formula  space group  experiment  method  remark  result
tetradymite-type Sb₂SeTe₂  R3̄m  band gap 0.34 eV (296 K, optical transmission)  HSEsol  -  computed least direct gap 0.21 eV
CdI2-type hafnium ditelluride  -  -  HSE06+D3  -  computed band gap 0.00 eV
cubic cesium lead chloride  Pm3̄m  bulk modulus 20.5 GPa (cubic perovskite, 323 K, adiabatic, from single-crystal constants, pulse ultrasonic elastic constants)  rVV10  -  bulk modulus 26 GPa
NaClO3  P213  volume 14.18 Å³/atom (diffraction)  B3LYP  -  volume 14.7 Å³ per atom
zinc-blende ZnSe  -  electronic permittivity 5.9 (cubic)  PBE+D3  -  electronic permittivity 7.25
CdI2-type nickel ditelluride  -  volume 22.94 Å³/atom (diffraction)  r²SCAN+D4  -  volume 22.7 Å³ per atom
potassium red bronze (KMo₃O₉)  -  -  r²SCAN+U  in its own antiferromagnetic order  net magnetic moment 0.00 μB per atom
pyrochlore O₇Sn₂Ta₂  -  volume 13.04 Å³/atom (diffraction)  r²SCAN  -  volume 13.7 Å³ per atom